Simulation summary

Within PBEsol, Sn₂Si₂Ge (No. 160) (uniaxial strain ε = -2.4% along [0001]) is found to have a mean atomic volume of 25.7 Å³/atom.
Si₄GeSn₃ (No. 35) was studied in PBEsol, where its mean atomic volume equals 25.3 Å³/atom.
Sc₂InO (No. 166) was studied in TM, where its mean atomic volume equals 16.7 Å³/atom.
ZrTi₂SiO₈ (No. 65) was studied in r2SCAN, where its mean atomic volume equals 10.3 Å³/atom.
ScZrP (No. 129) was studied in PBEsol, where its mean atomic volume equals 18.4 Å³/atom.
Mo₃V (No. 63) was studied in r2SCAN, where its mean atomic volume equals 15.0 Å³/atom.
Ca₂LaS₃ (No. 164) was studied in HSE06, where its mean atomic volume equals 23.8 Å³/atom.
Within PET-OMAD-S (machine-learned potential), Al2S2Te (I41md) is found to have a mean atomic volume of 24.9 Å³/atom.
RbCs₂P (No. 225) was studied in vdW-DF3-opt1, where its mean atomic volume equals 37.1 Å³/atom.
Rb₂SiCl₆ (No. 225) was studied in LDA, where its mean atomic volume equals 23.8 Å³/atom.
Within PBEsol, CrAu₅ (No. 65) (biaxially strained by -1.5% in the (001) plane) is found to have a mean atomic volume of 16.5 Å³/atom.
BaAg₂TiF₈ (No. 10) was studied in PBEsol, where its mean atomic volume equals 15.7 Å³/atom.
Within PBEsol+SOC, ReO3-type WO₃ is found to have a mean atomic volume of 13.7 Å³/atom. As measured, WO3 (P21/c) has a volume of 13.24 Å³/atom (diffraction).
Within r²SCAN+rVV10, CuAgCoBr₄ (No. 82) (uniaxial strain ε = +1.5% along [110]) is found to have a mean atomic volume of 26.6 Å³/atom.
Within PET-OMat-S (machine-learned potential), LaCoGe₃ (No. 107) is found to have a mean atomic volume of 18.9 Å³/atom. In the lab, it shows a volume of 18.67 Å³/atom (diffraction).
Within LDA, Föppl-structure LiO (biaxially strained by +1.6% in the (0001) plane) is found to have a mean atomic volume of 7.9 Å³/atom. When unstrained LiO (P63/mmc) is measured, the volume is 8.37 Å³/atom (diffraction).
Within PBEsol, AgBeAs (P63/mmc) is found to have a mean atomic volume of 16.1 Å³/atom.
Within r2SCAN, GaAlN₂ (No. 123) (biaxially strained by +1% in the (100) plane) is found to have a mean atomic volume of 9.0 Å³/atom.
Cu₂HgGeS₂Te₂ (No. 5) (biaxially strained by +2% in the (010) plane) was studied in r2SCAN, where its mean atomic volume equals 24.4 Å³/atom.
Ge2CSi5 (I-4) was studied in HSE06, where its mean atomic volume equals 17.6 Å³/atom.
LaRhAs (No. 109) was studied in PET-OMat-S (machine-learned potential), where its mean atomic volume equals 22.3 Å³/atom. When it is measured, the volume is 21.84 Å³/atom (diffraction).
In₄P₃Sb (No. 38) (biaxially strained by +0.75% in the (100) plane) was studied in LDA, where its mean atomic volume equals 27.3 Å³/atom.
ScBiO₃ (No. 9) was studied in MACE-MPA-0 (machine-learned potential), where its mean atomic volume equals 14.3 Å³/atom. Experiment gives ScBiO3 (C2) a volume of 13.73 Å³/atom (diffraction).
MgYNi2Bi2 (P-3m1) was studied in r2SCAN, where its mean atomic volume equals 20.2 Å³/atom.